DFT results

r2SCAN+rVV10 run on cubic Pb3SnTe4 (space group Pm-3m) finished: K0 = 45 GPa
revPBE run on hexagonal mercury sulfide (HgS) (space group P63mc), neutral missing Hg atom (site 3 of 3), supercell of 36 atoms, under sulfur-rich conditions (remark: doubtful: it includes the strain energy of another functional's geometry) finished: E_f = 2.01 eV
DFT (LDA) run on orthorhombic Na2K3Cl5(1 0 0) slab (space group Immm), slab thickness = 8.3 Å finished: ionization energy = 5.72 eV
DFT (r2SCAN) run on Ca2Si (space group Fm-3m) finished: cell length a = 7.168 Å, D_calc = 1.952 g/cm³, mean nearest-neighbour (NN) spacing = 3.104 Å, closest atom–atom distance = 3.104 Å; vs expt.: Ca2Si (PbCl2 type, Pnma): density 2.17 g/cm³
DFT (PBE) run on Zn2Cd3S4Te (space group I-4m2), neutral Zn vacancy, 30-atom cell, from the pure elements (remark: doubtful: it includes the strain energy of another functional's geometry) finished: E_f = 3.18 eV
DFT (PBEsol) run on tetragonal GeSi3 (space group P-4m2), neutral missing Ge atom, cell size N_atoms = 64 (remark: doubtful) finished: net spin magnetisation per cell = 0.247 Bohr magnetons, largest local magnetic moment (spin contribution) = 0.013 Bohr magnetons
DFT (PBEsol) run on Hf2Zr2C3 (space group R3m), neutral Hf vacancy (site 1 of 2), 28-atom cell, from the pure elements finished: E_f = 8.33 eV
DFT (PBEsol) run on anatase (titanium dioxide), neutral native O interstitial, supercell of 30 atoms, under oxygen-rich conditions finished: E_f = 1.11 eV
MS2 run on orthorhombic tin monosulfide (SnS) (space group Pnma), (0 1 0) surface plane, slab thickness = 10.0 Å finished: ionization energy = 5.04 eV; vs expt.: SnS (Pnma): ionisation energy 4.71 eV (single crystal, 300 K, XPS)
MACE-MPA-0 (machine-learned potential) run on tetragonal Zr2HfSiO8 (space group I-4), neutral missing O atom (4-fold site), 24-atom cell, μi = μi(pure element) finished: E_f = 5.63 eV
HSE06@PBE run on cubic germania (GeO2) (space group Pa-3), (0 0 1) surface plane, slab thickness = 7.1 Å finished: computed direct band gap = 3.084 eV; vs expt.: bulk GeO2 (rutile, P42/mnm): band gap 4.68 eV
DFT (LDA) run on rock-salt HfC (space group Fm-3m) finished: cell length a = 4.578 Å; vs expt.: a = 4.638 Å (fcc)
PBE+D3(BJ) run on B1 lithium fluoride (remark: doubtful: it includes the strain energy of another functional's geometry) finished: formation energy = -3.04 eV/atom; vs expt.: formation enthalpy -616 kJ/mol (298 K)
DFT (LDA) run on TiN (space group I4/mmm), under +3% of biaxial strain in the (001) plane finished: density of states within about 0.4 eV of the Fermi energy = 0.448 states/eV per atom
DFT (PBEsol) run on trigonal NbTaN2 (space group P-3m1), neutral missing Nb atom, cell size N_atoms = 32 finished: density of states within about 0.4 eV of the Fermi energy = 0.279 states/eV per atom
DFT (PBEsol) run on trigonal Zn5Ni5CdCa (space group P3m1) finished: density of states within about 0.4 eV of the Fermi energy = 0.638 states/eV per atom
WC run on MgHgZn2O4 (space group P3m1) (remark: doubtful: it includes the strain energy of another functional's geometry) finished: formation energy = -1.51 eV/atom
DFT (PBEsol) run on wurtzite boron nitride finished: cell length a = 2.542 Å, c = 4.205 Å, D_calc = 3.501 g/cm³, mean nearest-neighbour (NN) spacing = 1.560 Å, mean B–neighbor distance (4 nearest neighbors) = 1.564 Å; vs expt.: a = 2.55, c = 4.219 Å (wurtzite, before annealing), density 3.48 g/cm³ (wurtzite, 300 K)
DFT (LDA) run on trigonal CdSiNSb(11-20) slab (space group P3m1), slab thickness = 7.8 Å (remark: doubtful: it includes the strain energy of another functional's geometry) finished: surface formation energy = 0.47 J m⁻²
SevenNet-0 (machine-learned potential) run on moncheite (platinum ditelluride), neutral antisite Pt on the Te sublattice, supercell of 27 atoms, under platinum-rich conditions finished: E_f = 0.20 eV
PBEsol+D3 run on willemite-II silicon nitride (space group I-43d), neutral missing N atom, supercell of 28 atoms, under silicon-rich conditions (remark: doubtful: it includes the strain energy of another functional's geometry) finished: E_f = 3.45 eV
PET-OMat-S (machine-learned potential) run on trigonal Al3Cu2Ni (space group P-3m1) finished: arithmetic mean of the Voigt and Reuss shear moduli = 44.64 GPa, Hill Young's modulus EH = 120.5 GPa, elastic modulus C11 = 226.8 GPa, elastic modulus C12 = 101.1 GPa, elastic modulus C13 = 72.36 GPa, elastic modulus C33 = 253.4 GPa
DFT (PBE) run on hexagonal PdMnGe (space group P-62m) finished: magnetization M = 1.09 μB per atom; vs expt.: net moment 1.17 μB/atom (at 6 K)
rev-vdW-DF2 run on B2 CoHf(1 1 0) slab (space group Pm-3m), slab thickness = 8.8 Å (remark: not the ground state; doubtful: it includes the strain energy of another functional's geometry) finished: surface formation energy = 1.88 J m⁻²